Computed values

ilmenite LiNbO₃ was studied in PBE, where its volume equals 11.4 Å³ per atom. When it is measured, the volume is 11.26 Å³/atom (diffraction).

Within r²SCAN, TiWAl6 (P4/mmm) is found to have a volume of 15.1 Å³ per atom.

rock-salt LiCl was studied in PBEsol, where its volume equals 16.2 Å³ per atom. In experiments on LiCl (Fm-3m), the volume is 17.00 Å³/atom (diffraction).

C54 TiGe₂ was studied in LDA, where its volume equals 15.1 Å³ per atom. In experiments on TiGe2 (Fddd), the volume is 15.97 Å³/atom (diffraction).

PbSnO₂ (Imma) was studied in PET-MAD-S 1.6 (machine-learned potential), where its volume equals 20.0 Å³ per atom.

Within PBE, LaLu₅Al₂O₁₂ (Cm) is found to have a volume of 13.2 Å³ per atom.

SrCaTi2O6 (I-42m) was studied in rigid-ion Morse (force field), where its volume equals 11.7 Å³ per atom.

Within PBE, Li₄SiGeO₆ (Cm) is found to have a volume of 10.6 Å³ per atom.

Na₂NbSbO₆ (R3) was studied in PBE, where its volume equals 13.5 Å³ per atom.

Within LDA, CsICl₂ (R3̄m) is found to have a volume of 31.2 Å³ per atom. Measurements on it find a volume of 35.27 Å³/atom (diffraction).

Within MACE-MPA-0 (machine-learned potential), PtIr2PdGe2Si2 (Pm) is found to have a volume of 15.5 Å³ per atom.

Ir₄Ni₃PdGe₃Si₅ (Pm) was studied in PBEsol, where its volume equals 13.9 Å³ per atom.

CdBr₂ (P4̄m2) was studied in SevenNet-l3i5+D3(BJ) (machine-learned potential), where its volume equals 33.5 Å³ per atom.

Within PBE+D3(BJ), InGaS₂ (P6₃mc) is found to have a volume of 23.7 Å³ per atom.

Within PBEsol, cubic CsPbCl₃ (Pm3̄m) is found to have a volume of 35.4 Å³ per atom. Measurements on it find a volume of 35.22 Å³/atom (diffraction).

Within PET-OMat-S (machine-learned potential), CoNiSi₂As₂ (R3m) (remark: doubtful: it relaxed to a cell whose proportions differ from the given one's by over 8%) is found to have a volume of 14.9 Å³ per atom.